Simulation summary

formula & space group & system & functional & remark & V/N [Å³ per atom] & measured \\
\hline
LuF3 (lutetium fluoride) & No. 164 & - & DFT-PBE & doubtful & 14 & - \\
C (carbon) & No. 148 & - & PW91 & - & 6 & C (Fd-3m): volume 5.67 Å³/atom (diffraction) \\
CuAu-ordered GaAlN2 & - & - & PET-MAD-S 1.6 (machine-learned potential) & - & 11 & - \\
vacancy-ordered double perovskite rubidium hexabromostannate & - & at a pressure of 3 GPa & DFT-PBEsol & - & 29 & - \\
lanthanum iron aluminum oxide La2FeAlO6 & No. 148 & biaxially strained by -0.5% in the (0001) plane & MACE-MPA-0 (machine-learned potential) & - & 12 & - \\
tetragonal NbRu & - & at a pressure of 3 GPa & optB88-vdW & - & 16 & NbRu (P4/mmm) at ambient pressure: volume 15.88 Å³/atom (diffraction) \\
MgCd3Hg3Te7 & R3m & - & DFT-PBEsol & - & 34 & - \\
Ag2CuSn & P3m1 & at 8 GPa & MACE-MPA-0 (machine-learned potential) & - & 17 & - \\